In the lab, bulk SmSF (P4/nmm) shows a band gap of 2.53 eV (optical absorption edge). We ran PBEsol on a (100) slab of SmSF [P4/nmm, #129] (film thickness 9.6 Å) and found that its calculated band gap is 0.00 eV. We ran r2SCAN on the (100) surface of Ca2CdAsBi [Cmc21] (8.9 Å film) and found that its ionization energy is 3.78 eV. When In₅P₂Sb₃ [Cm, #8] is calculated with r2SCAN, the lattice constant a is 7.705 Å, the lattice constant b is 4.454 Å and the lattice constant c is 18.43 Å. We ran r2SCAN on a (010) slab of HfZr₄CN₄ [Imm2, #44] (film thickness 4.6 Å) and found that its surface energy is 1.66 J/m². When SrMgZn2Si2 [C2/m] is calculated with PBEsol (remark: doubtful: the k-mesh, or the interpolation on it, may be too coarse), the lattice constant a is 7.257 Å and the lattice constant b is 4.213 Å. When neutral Alᵢ in Mg₃Al₂Se₆ [R3, #146] (cell size N_atoms = 33) is calculated with r2SCAN, the largest shift of a host atom is 2.782 Å. We ran WC on Zr₃Co₃Zn₂Hg [Amm2, #38] and found that its magnetic moment is 0.03 μB per atom. When a (112̄0) slab of VFeSb [P6₃/mmc, #194] (film thickness 8.7 Å) is calculated with r2SCAN (remark: doubtful), the mean distance to the nearest neighbour is 2.598 Å, the distance between the film's outermost nuclei is 7.578 Å and the shortest distance between two atoms is 2.518 Å. When a film with its surfaces parallel to the (100) planes of Co₂Ge (around 7 angstroms thick, outermost cobalt swapped out for nickel) is calculated with HSE06, the magnetic moment is 0.81 μB per atom. We ran r2SCAN+SOC on As_Si (5-fold site) in LaFeSi₂ [Cmcm, #63] (1/16 substitution) and found that its density of states within about 0.4 eV of the Fermi level is 0.525 states/eV per atom. When a (001) slab of MoNiB₂ [Pnma, #62] (film thickness 4.5 Å) is calculated with r2SCAN, the work function is 4.49 eV. We ran r2SCAN on FeCo₅Al₄ [P4/mmm, #123] and found that its transverse speed of sound in a polycrystal is 3.158 km/s and its elastic Debye temperature is 467.8 K.